Computed values

DFT (PBEsol) predicts that AgLiCdSiSe4 (space group I-4) has a conduction-band effective mass of 0.16 mₑ. r2SCAN meta-GGA gives a neutral B interstitial in Ta4CuTe4Se4 (space group I-4m2) (26-atom cell, from the pure elements) a ΔEf of 1.5 eV. MACE-MPA-0 (machine-learned potential) gives a neutral vacancy on the Ti sublattice (site 2 of 3) in Ti-In compound Ti5In2 (space group C2/m) (Ti-rich case, periodic cell with 28 atoms) a ΔEf of 1.9 eV. HSE06 hybrid DFT gives the (010) surface of Ni5As2 (space group Ibam) (11.2 Å film) a calculated band gap Eg of 0.0 eV. MACE-MPA-0 (machine-learned potential) gives an As dopant on a Ge site (next to 2 Ge, 2 Ni and 4 Pd) in palladium nickel germanide (Pd3NiGe4) (space group Pm) (substitution level 1/16) a substitutional energy of 0.2 eV. DFT-LDA predicts that barium disulfide (space group C2/c) has a calculated band gap Eg of 1.4 eV. Measurements on BaS2 (C2/c) find a band gap of 2.72 eV (nanostructure, diffuse reflectance). MS1 predicts that a neutral vacancy on the Co sublattice (next to 8 Co, 2 Ta and 2 Ti) in ordered TiTa0.5Nb0.5Co6 (space group P4/mmm) (supercell of 32 atoms) has a density of states within about 0.4 eV of the Fermi energy of 0.518 states/eV per atom, a spin polarization near the Fermi level of -58.38 %, a total spin moment per cell of 17.45 μB and a largest on-site spin moment of 1.244 μB. DFT (PBEsol) predicts that the Rh-Ga-Al compound Rh3Ga2Al2 (space group R-3m) has a density of states within about 0.4 eV of the Fermi energy of 0.411 states/eV per atom. r2SCAN meta-GGA predicts that the (001) surface of NaVF4 (space group P21/c) (3.7 Å film) has a valence band maximum below the vacuum level of 4.6 eV. r2SCAN meta-GGA gives NiAg5Au2In16 (space group I222) a density of states within about 0.4 eV of the Fermi energy of 0.366 states/eV per atom and a mixing energy relative to Ag3AuIn8 and Ni3AuIn8 in the Ibam structure of 7.012 meV per atom. DFT (PBEsol) gives ZrMn6AlSn5 (space group P-6m2) an atomic volume of 16 Å^3/atom. HSE06 hybrid DFT gives a neutral vacancy on the Ge sublattice (9-fold site) in zirconium rhodium germanide (ZrRh6Ge4) (space group P-6m2) (supercell of 33 atoms) a density of states within about 0.4 eV of the Fermi energy of 0.368 states/eV per atom.